Q: What does PET-OMat-S (machine-learned potential) give for In3Ga4P4As3 (space group R3m)?
A: The GH is 34.29 GPa, the E_VRH is 86.45 GPa, the stiffness matrix element C11 is 109.9 GPa, the stiffness matrix element C12 is 37.04 GPa, the stiffness matrix element C13 is 30.57 GPa and the stiffness matrix element C33 is 125.7 GPa.

Task: estimate the HISS result for gray As (space group R-3m, rhombohedral) (uniaxial strain ε = -2% along [11-20]).
Answer: density of states within about 0.2 eV of the Fermi energy 0.048 states/eV per atom

Task: estimate the LDA result for ordered Al0.75Ga0.25O (space group C2, monoclinic) (remark: doubtful: it includes the strain energy of another functional's geometry).
Answer: mixing energy relative to GaO and AlO in the Immm structure -27.96 meV per atom

Task: estimate the DD-RSH-CAM+SOC result for ZrKCs2OH5 (space group I4mm, tetragonal) (uniaxial strain ε = -0.5% along [100]).
Answer: theoretical E_gap 4.71 eV

Q: What does HLE16 give for Sr2KTl3O4 (space group Cm)?
A: The average electron effective mass is 0.72 m₀.

Q: What does r2SCAN50 give for MgGeN2 (space group R3m) (+0.5% uniaxial strain along [0001])?
A: The theoretical Eg (direct) is 4.669 eV, the strain energy per atom is 0.284 meV per atom and the uniaxial stress (tension positive) is 1.697 GPa.
When MgGeN2 (Pna21) is measured, the band gap is 4.28 eV (film, optical transmittance).

Task: estimate the SevenNet-0 (machine-learned potential) result for Zn2Hg2TeS3 (space group Cm, monoclinic).
Answer: B0 48 GPa

Q: What does HSE06 give for ordered Si0.5Ge0.5 (space group P-3m1, trigonal)?
A: The theoretical E_gap is 0.77 eV.
In the lab, Si0.5Ge0.5 (alloy, amorphous) shows an optical gap of 1.45 eV (film, hydrogenated a-Si,Ge:H, about 50 at.% Ge, glow discharge, Tauc plot).

Task: estimate the PBEsol result for SnScY (space group P4/nmm, tetragonal).
Answer: V/N 25.6 Å³ per atom

Q: What does r2SCAN+rVV10 give for AlAsSiS (space group P3m1, trigonal)?
A: The V/N is 22.6 Å³ per atom.

Q: What does HSEsol give for TiGe (space group Cmcm, orthorhombic)?
A: The theoretical E_gap is 0.00 eV.

Q: What does PBEsol give for α-quartz SiO2 (uniaxial strain ε = +1% along [0001])?
A: The V/N is 12.9 Å³ per atom.
Experiment gives unstrained SiO2 (P3121) a volume of 12.58 Å³/atom (diffraction).